Computed values

Compound & Space group & System & experiment & Method & Remark & Result \\
\hline
trigonal Sr3Si6O9N4 & P3 & - & - & Meep, on r2SCAN with the gap of HSE06 & - & efficiency of a flat lens's zone at 365 nm 32.8 % \\
Ba3W2O9 & R-3c & - & - & r2SCAN meta-GGA & - & bulk modulus 77 GPa \\
monoclinic Sr2CaCu6(BO3)6 & C2 & - & - & r2SCAN+U & - & shear modulus 34 GPa; Young's modulus 90 GPa \\
orthorhombic Gd7Ir2Se2 & Imm2 & - & - & time-dependent r2SCAN & - & main peak of electron energy loss by TDDFT 15.0 eV \\
tetragonal Al2SbSe4 & P4/nnc & - & - & derived from AMSET without the carriers' screening of phonons (r2SCAN's bands fitted to HSE06's, with spin-orbit coupling), and from the phonons' Boltzmann equation (r2SCAN+rVV10) & - & peak figure of merit with electrons at 900 K for the lattice scaled from 300 K 0.123 \\
orthorhombic Y2AuSi3 & Fmmm & - & - & r2SCAN meta-GGA & - & density 6.41 g/cm³; energy above competing phases -25 meV/atom; cohesive energy 5.12 eV/atom; states at Fermi level 0.32 per eV per atom \\
tetragonal HfAg & P4/nmm & - & - & the bands' velocities (r2SCAN, with PBEsol's spin-orbit correction) & - & plasma energy in r2SCAN, with any correction for spin-orbit coupling 4.34 eV \\
D0a NbNi3 & - & - & volume 12.44 Å³/atom (diffraction) & r2SCAN meta-GGA & - & volume 12.0 Å³/atom \\
monoclinic CaTe3O8 & C2/c & - & - & r2SCAN meta-GGA & - & lattice thermal conductivity along a at 300 K by the Boltzmann equation in r2SCAN 3.75 W/(m K); lattice thermal conductivity along b at 300 K by the Boltzmann equation in r2SCAN 2.69 W/(m K); lattice thermal conductivity along c at 300 K by the Boltzmann equation in r2SCAN 5.39 W/(m K); free path beyond which half of the heat is carried at 300 K by the Boltzmann equation in r2SCAN 32.3 nm; mean lattice thermal conductivity with one isotope of each element at 300 K by the Boltzmann equation in r2SCAN 4.12 W/(m K); share of the heat-carrying phonons' scattering that is by four-phonon collisions at 300 K by the Boltzmann equation in r2SCAN 4.5 % \\
Li2Cr(CO3)(PO4) & P21 & - & - & HSE06, on the structure from r2SCAN+U, of the electrons alone, at long wavelengths & - & birefringence 0.116; refractive index 1.663 \\
monoclinic ZnSbO2Cl & P21/m & - & - & r2SCAN's bands fitted to HSE06's (with spin-orbit coupling) & - & band gap of the bands used, in HSE06 with spin-orbit coupling 3.87 eV \\
Ba3Ti3O8 & C2/m & - & - & r2SCAN meta-GGA & - & formation energy -3.25 eV/atom \\
Ho2Pt6B & R-3m & (10-11) surface & - & r2SCAN meta-GGA & - & surface energy 1.42 J/m2 \\
orthorhombic Ca2Au3In4Si2 & Cmmm & - & - & Eliashberg theory (on r2SCAN's linear response, with PBEsol's spin-orbit correction) & - & Sommerfeld coefficient γ in r2SCAN, with any correction for spin-orbit coupling 14.26 mJ/(mol K²); superconducting temperature by anisotropic Eliashberg theory in r2SCAN, with any correction for spin-orbit coupling 1.7 K; electron-phonon coupling λ 0.527; superconducting temperature by isotropic Eliashberg theory in r2SCAN, with any correction for spin-orbit coupling 1.0 K; spread of the superconducting gap over the Fermi surface in r2SCAN, with any correction for spin-orbit coupling 115 %; London penetration depth without defects in r2SCAN, with any correction for spin-orbit coupling 49 nm \\
monoclinic PbBiVO5 (11-1) & C2/m & - & - & r2SCAN meta-GGA & - & ionization potential 5.26 eV \\
chalcopyrite BeGeP2 & - & - & - & a thermal average over PBEsol's bands (fitted to HSE06's, with spin-orbit coupling) & - & holes' conductivity mass on HSE06's bands 0.432 mₑ \\
ilmenite-type ZnTiO3 & R-3 & temperature: 600 & - & Boltzmann equation in r2SCAN & - & mean lattice thermal conductivity at 600 K by the Boltzmann equation in r2SCAN 3.26 W/(m K); lattice thermal conductivity in its worst direction at 600 K by the Boltzmann equation in r2SCAN 2.79 W/(m K); ratio of the best direction's lattice thermal conductivity to the worst's at 600 K by the Boltzmann equation in r2SCAN 1.26; mean width of the phonons, as a share of their frequency, at 600 K by the Boltzmann equation in r2SCAN 7.24 %; share of the lattice thermal conductivity that is tunnelling between modes at 600 K by the Boltzmann equation in r2SCAN 26.37 % \\
trigonal MgCdSeS & P3m1 & - & - & Boltzmann equation in r2SCAN+rVV10 & - & share of the lattice thermal conductivity that is tunnelling between modes at 300 K by the Boltzmann equation in r2SCAN 0.71 %; ratio of the best direction's lattice thermal conductivity to the worst's at 300 K by the Boltzmann equation in r2SCAN 1.45; lattice thermal conductivity in its worst direction at 300 K by the Boltzmann equation in r2SCAN 6.96 W/(m K); mean width of the phonons, as a share of their frequency, at 300 K by the Boltzmann equation in r2SCAN 1.49 %; mean lattice thermal conductivity in r2SCAN with dispersion forces at 300 K 9.04 W/(m K) \\
orthorhombic CsZnAuSe2 & Cmme & temperature: 900, bands: hse06, doping: 19 & - & Boltzmann transport at a constant relaxation time (r2SCAN's bands fitted to HSE06's, with spin-orbit coupling) & - & Seebeck coefficient with 10¹⁹ holes per cm³ at 900 K from the bands alone 476 μV/K; conductivity mass with 10¹⁹ holes per cm³ at 900 K 0.83 mₑ; complexity factor with 10¹⁹ holes per cm³ at 900 K 2.1; peak power factor with holes at 900 K for 10 fs 33.3 μW/(cm K²); peak power factor with holes at 900 K for 10 fs along the best axis 81.6 μW/(cm K²); ratio of the best axis's peak power factor with holes at 900 K to the worst axis's at that doping 8.8 \\
stannite Cu2CdSiTe4 & I-42m & - & - & r2SCAN with spin-orbit coupling & - & linear coefficient of the conduction edge's spin splitting in r2SCAN 0.15 eV Å; share of Rashba's pattern in the conduction edge's spins in r2SCAN 0.00 %; share of the conduction edge's spins on one axis in r2SCAN 50 %; overall share of the conduction edge's spins on one axis in r2SCAN 50 %; valley splitting of the valence edge in r2SCAN 0.000 meV \\
Ag7Hf6F31 & R-3 & - & - & r2SCAN0 & - & volume 12.3 Å³/atom \\
Sm2PdAs2 & P63/mmc & - & - & DFT (PBEsol) & - & energy to lift an f electron into the empty bands, in the Hubbard-I limit 5.7 eV \\
NiAs-type manganese selenide & - & - & - & r2SCAN meta-GGA & - & largest atomic moment 4.33 μB; magnetisation 0.00 T; lead of parallel spins over the best other order -179 meV per magnetic atom \\
orthorhombic NaGdTi2O6 & Pmn21 & - & - & r2SCAN meta-GGA & - & volume 11.1 Å³/atom \\
cubic indium monotelluride & Pm-3m & - & - & r2SCAN+rVV10, from the optical spectrum & - & plasma energy of the free electrons 6.50 eV \\
monoclinic TiTa5C6 & C2/m & - & - & r2SCAN, for the best-conducting or the mean polarisation & above a zero of ε1 at 2.38 eV that is too damped to count & energy of the lowest plasmon for the best-conducting or the mean polarisation 23.97 eV \\
Mn13Ge2 & P-1 & - & - & r2SCAN meta-GGA & - & shear modulus 43 GPa; Young's modulus 110 GPa \\
monoclinic VP2O7 & C2/c & - & - & r2SCAN+U & - & bulk modulus 33 GPa \\
Mg4HgS5 & R3m & - & - & HSE06 hybrid DFT & - & theoretical band gap 2.31 eV \\
rhombohedral Na7SbO6 & R3 & - & - & r2SCANh & - & theoretical least direct gap 3.56 eV; density 3.51 g/cm³; energy above competing phases 45 meV/atom \\
tetragonal Sc4SbTe3 & I4/mmm & - & - & r2SCAN+rVV10 & - & bulk modulus 70 GPa \\
monoclinic ScNb2O6 & P21/c & - & - & r2SCAN meta-GGA & - & shear modulus 88 GPa; Young's modulus 229 GPa \\